Calculated properties

formula, space group, case, theory, remark, result, experimental value
C3H6N8, P-1, "biaxial ε_∥ = +2%, (001) plane", HISS, doubtful, harmonic average of the effective mass of holes over crystal directions 3.078 m_e, -
pre-perovskite lead titanium oxide, -, at 5 gigapascals, PET-OMAD-S (machine-learned potential), -, volume per atom 13.5 Å³/atom, "PbTiO3 (I4/m) at ambient pressure: volume 14.65 Å³/atom (293 K, diffraction)"
Ga4Al2N5P, Cm, at 6 gigapascals, DFT (r2SCAN), -, cell length a 12.01 angstrom; cell length b 3.236 angstrom; unit-cell parameter c 7.688 angstrom; calculated density 4.997 g/cm^3; average nearest-neighbor distance 1.941 angstrom; distance from phosphorus to the closest atom in its first coordination shell 2.181 angstrom, -
ordered Ge3Sn0.5Si1.5C3, Pm, "biaxial ε_∥ = +2%, (001) plane", DFT-PBEsol, -, volume per atom 14.5 Å³/atom, -
Ni5Si3, Cmmm, -, PET-OMat-S (machine-learned potential), -, softest optical mode frequency at q = 0 (negative if unstable) -25.44 1/cm, -
HfPd9Sn2, P4/mmm, -, DFT (r2SCAN), -, enthalpy of formation -0.64 eV atom⁻¹, -
Cd4LaZn, Pmma, -, PET-OMAD-S (machine-learned potential), -, softest optical mode frequency at q = 0 (negative if unstable) 41.27 1/cm, -
In2AsPO6, R3m, -, DD-RSH-CAM, -, theoretical band gap 4.67 eV, -
β-indium(II) selenide, -, "ε_[0001] = +2%, uniaxial", rVV10, -, strain-induced change in total energy 1.089 meV/atom; uniaxial stress σ (positive in tension) 0.551 GPa, -
Ag2IrI6, R-3, -, r2SCAN+D3(BJ), -, bulk modulus K 21 GPa, -
ordered BiTeI0.5Cl0.5, P3m1, -, HSE06+D3, -, calculated density 6.362 g/cm^3; average nearest-neighbor distance 3.038 angstrom; cell length a 4.307 angstrom; unit-cell parameter c 27.15 angstrom; average nearest-neighbor distance at the 3-coordinate Te site 3.017 angstrom, -
ZrVCu2Ga4, P4mm, "+3% [100] uniaxial strain, lateral dimensions fixed", HSE12s, -, theoretical band gap 0.00 eV, -
D022 VPt3, -, -, DFT (LDA), -, magnetic moment 0.12 μB/atom, "saturation moment per atom 0.025 μB (4.2 K, high-field magnetization to 150 kOe)"
Ti5Pb3, P63/mcm, on the lattice of Ti5Sn3, DFT (r2SCAN), -, mean density of states in a window of roughly ±0.4 eV centred on E_F 0.911 states/eV per atom, -
V2Mn3CoSi2, R3m, -, DFT (r2SCAN), -, shear modulus (VRH average) 164.8 GPa; modulus of elasticity (Hill average) 411.1 GPa; elastic tensor component C11 490.9 GPa; elastic tensor component C12 162.9 GPa; elastic tensor component C13 160.0 GPa; elastic tensor component C33 492.5 GPa, -
bismuth orthoniobate (BiNbO4), Cmc21, "+2% [010] uniaxial strain, lateral dimensions fixed", hybrid DFT (HSE06), -, theoretical band gap 3.58 eV, unstrained BiNbO4 (phase not stated): band gap 3.5 eV